## La2MnAlO6 [P4/mmm], at 2.5 GPa
PBEsol results
lattice constant a: 3.803 Å
c: 7.548 Å
theoretical density: 6.931 g/cm3
average nearest-neighbor distance: 2.042 Å
minimum first-shell distance around Al: 1.852 Å
longest Al–X distance (X = first-shell neighbor): 1.902 Å

## Na6ZnSn2 [C2/m], +3.6% biaxial strain in the (010) plane
optB88-vdW results
density of states N(E) averaged over approximately E_F ± 0.2 eV: 0.129 states/eV per atom

## wurtzite GaSb [P6₃mc, No. 186]
PBEsol results
K_0: 50 GPa
lab value: GaSb (F-43m): bulk modulus 56.35 GPa (298 K, ultrasonic wave velocities)

## WRe7 [Pmmm]
SCAN results
calculated energy band gap: 0.00 eV

## RbO [P-62m]
HSE06@PBE results
calculated lowest direct band-gap energy E_dir: 3.878 eV

## Sn₂Ag₃Li₃ [Pmm2, No. 25], +2% biaxial strain in the (001) plane, other dimensions held
PBEsol results
average nearest-neighbor distance: 2.854 Å
minimum first-shell distance around Li: 2.837 Å
longest Li–X distance (X = first-shell neighbor): 3.064 Å

## ordered Cd₀.₅Hg₀.₅Se₀.₅Te₀.₅ [I4̄m2, No. 119]
PBE results
average volume per atom: 33.5 Å³ per atom

## Hf₂SrPbO₆ [Fm3̄m, No. 225]
MACE-MPA-0 (machine-learned potential) results
average volume per atom: 14.3 Å³ per atom

## ordered Cd₀.₈Zn₀.₂Se₀.₂S₀.₈ [Cm, No. 8], +2.4% uniaxial strain along [010]
Stillinger-Weber (force field) results
E_strained − E_unstrained: 4.275 meV per atom
axial stress under uniaxial loading (tensile positive): 2.350 GPa

## IrTaTe₄, freestanding sheet
PBEsol results
work function φ: 4.41 eV

## NiTiSi₄ [F222, No. 22]
SevenNet-l3i5 (machine-learned potential) results
remark: doubtful: it relaxed to a cell whose proportions differ from the given one's by over 8%
G_VRH: 37.91 GPa
VRH-averaged elastic modulus E: 103.9 GPa
Poisson's ratio (Voigt–Reuss–Hill average): 0.370
longitudinal sound velocity v_l (polycrystalline): 6.326 km s⁻¹
transverse wave speed c_T in a polycrystalline solid: 2.875 km s⁻¹
elastic Debye temperature θ_D: 408.2 K

## Ga₃P₂As [P3m1, No. 156]
PBEsol results
remark: doubtful
ε(0): 13.7

## YScAlN3 [P3m1]
PET-OMat-S (machine-learned potential) results
C44: 109.4 GPa

## Mo₃TaN₄ [P2/m, No. 10]
PET-MAD-S 1.6 (machine-learned potential) results
remark: without LO-TO splitting
highest-frequency Γ mode without LO–TO splitting: 543 1/cm

## NaInO [P4/mmm, No. 123], +0.5% biaxial strain in the (001) plane
PBEsol results
density of states N(E) averaged over approximately E_F ± 0.2 eV: 0.223 states/eV per atom
E_strained − E_unstrained: 0.116 meV per atom
average in-plane stress (tensile positive): 0.439 GPa

## Cu3Au-type Pt₃Ti
MS2 results
density of states N(E) averaged over approximately E_F ± 0.2 eV: 0.326 states/eV per atom
avg. Fermi velocity v_F: 2.947 10⁵ m/s